Computed values

## orthorhombic TaNb3CN3 in Pmm2, No. 25, +0.5% uniaxial deformation along [001]
PBEsol results
volume: 10.8 Å³/atom

## Ti2VTa2C5 in R-3m, +3% biaxial strain in the (0001) plane, other dimensions held
MS2 results
DOS within ~0.2 eV of EF: 0.372 states/eV per atom

## rhombohedral Ga3AlBi4 in R3m, No. 160, in the unit cell of Ga3AlSb4
PBEsol results
remark: doubtful
DOS within ~0.2 eV of EF: 0.046 states/eV per atom

## cubic Cd3AsSb in Pm-3m, No. 221
PBEsol results
E_form: 0.40 eV/atom

## cubic cerium hexaboride in Pm-3m, No. 221
PBE results
remark: without LO-TO splitting
ω_max(Γ): 1302 1/cm
experiment: highest zone-centre phonon 1271 cm⁻¹ (single crystal, 300 K, Raman scattering)

## monoclinic FeCo3 in C2/m, No. 12
MEAM (force field) results
GH: 76.07 GPa
Hill Young's modulus EH: 203.4 GPa
Poisson's ratio (Voigt–Reuss–Hill average): 0.337
vL (polycrystal): 6.017 km/s
shear sound speed (polycrystalline): 2.983 km/s
Debye temperature from elastic constants: 444.2 K

## trigonal Al3NP2 in P3m1, No. 156
B3LYP results
computed direct gap Eg,dir: 1.461 eV

## tetragonal In5Sb3As2 in I-4m2, No. 119
r²SCAN+SOC results
volume: 32.5 Å³/atom

## orthorhombic Ga3AlAs4 in Pmm2, No. 25, (100) in-plane biaxial strain of +1%
PET-OMAD-S (machine-learned potential) results
E_strain: 1.938 meV per atom
mean biaxial stress (tension positive): 1.340 GPa

## hexagonal CoPd in P-6m2, No. 187, -1.5% uniaxial deformation along [0001]
r²SCAN results
magnetic moment per atom: 1.15 Bohr magnetons per atom
experiment: unstrained CoPd (Fm-3m): saturation moment per atom 1.16 μB (extrapolated to 0 K and infinite field, magnetic induction)

## GePbCSn in P3m1
PET-OMat-S (machine-learned potential) results
E_form: 0.73 eV/atom

## rhombohedral Sr3VMnO8 in R3m, No. 160
SCAN results
remark: doubtful: it includes the strain energy of another functional's geometry
E_form: -2.90 eV/atom

## BaAg2S2 in P-3m1, -1.5% biaxial strain in the (10-10) plane
PBEsol results
cell length c: 7.041 Å
volumetric mass density: 6.117 g/cm³
mean NN distance: 2.700 Å
shortest S–X distance (X in the first shell): 2.605 Å
maximum first-shell bond length around sulfur: 2.620 Å
strain perpendicular to the (10-10) plane: 1.306 %
experiment: unstrained BaAg2S2 (P-3m1): a = 4.386, c = 7.194 Å (X-ray diffraction)

## monoclinic Tl3AsSe2S in Cm, No. 8
r²SCAN results
me*: 0.37 m_e

## beta-GaAlO3 in C2/m
SevenNet-0+D3(BJ) (machine-learned potential) results
E_form: -2.55 eV/atom

## NbS2, sheet
LDA+SOC results
DOS within ~0.2 eV of EF: 0.842 states/eV per atom

## trigonal platinum disulphide in P-3m1, No. 164
LDA results
minimum optical phonon frequency ω_min at the Γ point (imaginary modes negative): 295.2 1/cm

## rhombohedral SnSi7C8 in R3m, No. 160, +1% uniaxial deformation along [11-20]
PBE results
computed direct gap Eg,dir: 2.074 eV

## orthorhombic CuGaPCl in I2_12_12_1, No. 24, (001) in-plane biaxial strain of -1.5%
PET-OMAD-S (machine-learned potential) results
volume: 19.9 Å³/atom

## rhombohedral CoPdSi2Ge2 in R-3m, No. 166
PBE results
E_form: -0.18 eV/atom

## NbV3C2N2 in Pmm2
r²SCAN results
remark: doubtful: it includes the strain energy of another functional's geometry
E_form: -0.76 eV/atom

## rhombohedral Ni4GeSi3 in R3, No. 146, (0001) in-plane biaxial strain of -3%
PBE results
strain perpendicular to the (0001) plane: 3.824 %

## orthorhombic Ba2ScNbO6 in Pmm2, No. 25
PBE results
E_form: -3.07 eV/atom

## monoclinic Hf2ZrSiSe8 in Cm, No. 8
PBE results
E_form: -0.90 eV/atom

## monoclinic ZrMo3Se3Te5 in Pm, No. 6, (001) in-plane biaxial strain of +0.75%
PBE+D3(BJ) results
computed band gap Eg: 0.00 eV

## lanarkite-type lead oxymolybdate
r²SCAN results
static dielectric constant: 20.1

## monoclinic SnGeSi4N8 in Pm, No. 6, (001) in-plane biaxial strain of -3%
PBE results
mean biaxial stress (tension positive): -10.55 GPa

## wurtzite cadmium(II) sulfide, (10-10) in-plane biaxial strain of +2%
SevenNet-l3i5+D3(BJ) (machine-learned potential) results
minimum optical phonon frequency ω_min at the Γ point (imaginary modes negative): 35.28 1/cm

## cubic rubidium lead trichloride in Pm-3m, No. 221, at 2 gigapascals
PBE results
volume: 34.9 Å³/atom

## rhombohedral Cu5FeF8 in R-3m, No. 166
PBE+U results
magnetic moment per atom: 0.00 Bohr magnetons per atom

## tetragonal TiMoAl6 in P4/mmm, No. 123
PBEsol results
DOS within ~0.2 eV of EF: 0.355 states/eV per atom

## AuAgZn2 in Fm-3m
PBEsol+SOC results
remark: doubtful: it includes the strain energy of another functional's geometry
E_form: -0.14 eV/atom